Mn2WO7 in P-1 was studied in r²SCAN+U+rVV10, where its maximum magnetic moment on an individual atom equals 2.56 μ_B, its volume magnetization μ_0M equals 0.00 T and its FM stabilisation energy against the most favourable competing order equals -11 meV per magnetic atom. AlVO2(BO3) in Cmc2_1 was studied in r²SCAN+U, where its maximum magnetic moment on an individual atom equals 0.77 μ_B, its volume magnetization μ_0M equals 0.00 T and its FM stabilisation energy against the most favourable competing order equals -2 meV per magnetic atom. NbVCo in Imma was studied in r2SCAN, where its maximum magnetic moment on an individual atom equals 0.79 μ_B, its volume magnetization μ_0M equals 0.00 T, its abs(P(E_F)) equals 0.00 % and its FM stabilisation energy against the most favourable competing order equals -6 meV per magnetic atom. Within r²SCAN+rVV10, CoNi2P in I-4 is found to have a maximum magnetic moment on an individual atom of 1.38 μ_B, a volume magnetization μ_0M of 0.00 T, an abs(P(E_F)) of 0.00 % and a FM stabilisation energy against the most favourable competing order of -23 meV per magnetic atom. Within r2SCAN, Ti2RuO6 in P42/mnm is found to have a maximum magnetic moment on an individual atom of 1.10 μ_B, a volume magnetization μ_0M of 0.00 T and a FM stabilisation energy against the most favourable competing order of -15 meV per magnetic atom. CuV3Se6 in P-1 was studied in r2SCAN, where its maximum magnetic moment on an individual atom equals 1.59 μ_B, its volume magnetization μ_0M equals 0.23 T and its abs(P(E_F)) equals 70 %. Within r2SCAN, CsKCoH3 in Cmcm is found to have a maximum magnetic moment on an individual atom of 1.44 μ_B, a volume magnetization μ_0M of 0.00 T and a FM stabilisation energy against the most favourable competing order of -2 meV per magnetic atom. AgInAsO5 in I4/mmm was studied in r²SCAN+rVV10 (remark: the magnetic order is undecided), where its maximum magnetic moment on an individual atom equals 0.17 μ_B, its volume magnetization μ_0M equals 0.12 T, its abs(P(E_F)) equals 81 % and its FM stabilisation energy against the most favourable competing order equals 1 meV per magnetic atom. Zr2MnRu in Fm-3m was studied in r2SCAN, where its maximum magnetic moment on an individual atom equals 3.38 μ_B, its volume magnetization μ_0M equals 0.37 T, its abs(P(E_F)) equals 38 % and its FM stabilisation energy against the most favourable competing order equals 73 meV per magnetic atom. FeGeF7 in P2/m was studied in r²SCAN+U+rVV10, where its maximum magnetic moment on an individual atom equals 4.08 μ_B, its volume magnetization μ_0M equals 0.00 T and its FM stabilisation energy against the most favourable competing order equals -85 meV per magnetic atom. Ni3SiO5 in P2_1/m was studied in r²SCAN+U, where its maximum magnetic moment on an individual atom equals 1.65 μ_B, its volume magnetization μ_0M equals 0.00 T and its FM stabilisation energy against the most favourable competing order equals -10 meV per magnetic atom. Within r²SCAN+U, Zr2MoO6 in P-1 (remark: the magnetic order is undecided) is found to have a maximum magnetic moment on an individual atom of 1.15 μ_B, a volume magnetization μ_0M of 0.23 T and a FM stabilisation energy against the most favourable competing order of 0.0 meV per magnetic atom. Within r2SCAN, Cr5CoGa2 in P4/mmm is found to have a maximum magnetic moment on an individual atom of 2.82 μ_B, a volume magnetization μ_0M of 0.32 T and an abs(P(E_F)) of 73 %. Within r2SCAN, MnFe3 in Pm-3m is found to have a maximum magnetic moment on an individual atom of 3.72 μ_B, a volume magnetization μ_0M of 0.71 T, an abs(P(E_F)) of 86 % and a FM stabilisation energy against the most favourable competing order of -23 meV per magnetic atom. When LiFePO4 (Pnma) is measured, the ordered moment is 4.09 μB (for Fe) and the saturation moment per atom is 0.6286 μB (orthorhombic olivine, single crystal, in a saturating field, 5 K, pulsed-field magnetization). Within r²SCAN+U, olivine LFP is found to have a maximum magnetic moment on an individual atom of 3.46 μ_B, a volume magnetization μ_0M of 0.00 T and a FM stabilisation energy against the most favourable competing order of -13 meV per magnetic atom. Sr2CuTaO6 in R-3 was studied in PBE0, where its maximum magnetic moment on an individual atom equals 1.16 μ_B, its volume magnetization μ_0M equals 0.00 T and its FM stabilisation energy against the most favourable competing order equals -50 meV per magnetic atom.